Calculated properties

Calculations on the (11-20) surface of SrSnS3 (R-3) (6.8 Å film) with PBEsol yield an ionization energy of 5.95 eV.

With HSE06, we obtain for a neutral V_Co center (next to 4 Fe, 2 Ni and 6 Pt) in Fe3Co2Pt3Ni4 (Pm, No. 6) (24-atom cell) an electronic DOS in a window of about ±0.4 eV centered on the Fermi energy of 0.291 states/eV per atom, a spin polarization near the Fermi level of -27.14 %, a total spin moment per cell of 34.63 μ_B and a maximum atom-resolved spin moment of 3.554 μ_B.

With r2SCAN+SOC, we obtain for a neutral Sr vacancy in Sr2Pt3AgAl4 (P-4m2) (30-atom cell, from the pure elements) (remark: doubtful: it includes the strain energy of another functional's geometry) a formation energy E_f of 3.19 eV.

Calculations on a Mo_Rh center in ZnRhF6 (R-3, No. 148) (1 in 4) with r2SCAN+rVV10 yield a calculated largest eigenvalue gap in the neighborhood of the Fermi level of 0.781 eV and a calculated energy separation between the highest filled and lowest empty states of 0.000 eV.

Calculations on a neutral Ga vacancy (next to 2 Ga, 6 Zn and 4 Zr) in Zr2Zn3Ga3 (Pmmm) (32-atom cell) with r2SCAN yield a mean outward relaxation of the nearest neighbours around the defect of -0.032 Å and a maximum displacement of a host atom from its unrelaxed position of 0.103 Å.

Calculations on orthorhombic gersdorffite (NiAsS) with r2SCAN+rVV10 yield an E_form of -0.44 eV/atom.

Calculations on a neutral vanadium-on-ruthenium antisite defect in V6MnRu (Amm2, No. 38) (32-atom cell, from the pure elements) with PBEsol yield a formation energy E_f of 1.14 eV.

With r2SCAN, we obtain for a La_Sr center (18-fold site) in Sr3Ag9In2 (C2/m, No. 12) (1 in 6) an energy of substitution of 0.05 eV.

Calculations on the (001) surface of LiAlH4 (I41/a) (5.2 Å film) with HSE06 yield a slab thickness between the outermost nuclei of 4.333 Å and a shortest interatomic contact of 1.628 Å.

Calculations on SrAl2O4 (Ama2, No. 40) with AM05 (remark: doubtful: it includes the strain energy of another functional's geometry) yield an E_form of -3.11 eV/atom. In experiments on SrAl2O4 (P21), the formation enthalpy is -2325 kJ/mol (298 K, Barin's thermochemical tables).

Calculations on Pb substituting for Ta in D022 TaPd3 (I4/mmm) (1 in 9) with PET-OMat-S (machine-learned potential) yield an energy of substitution of 0.94 eV.

With r2SCAN, we obtain for Ni2AuIn2 (P4/mbm, No. 127) a calculated bandgap energy of 0.00 eV.

Calculations on a thin (10-10)-oriented layer of CrPdP (about 11 Å thick) with rev-vdW-DF2 yield a net spin moment of 1.04 μ_B/atom.

With PBEsol+DMFT, we obtain for the (1 0 0) surface of Ni2SnSb (Pbcm, No. 57) (7.9 Å film) a highest long-lived on-site d-electron moment in the paramagnetic (PM) phase of 0.100 μ_B, a maximum instantaneous local moment of a d shell of 0.974 μ_B and a mass enhancement m*/m of 1.270.

Calculations on a sheet of NbSeTe (R3m) (3 layers) with LDA yield an electronic DOS in a window of about ±0.2 eV centered on the Fermi energy of 0.996 states/eV per atom.

Calculations on La2H5 (I4_1/amd, No. 141) with MS1 (remark: doubtful: it includes the strain energy of another functional's geometry) yield an E_form of -0.71 eV/atom.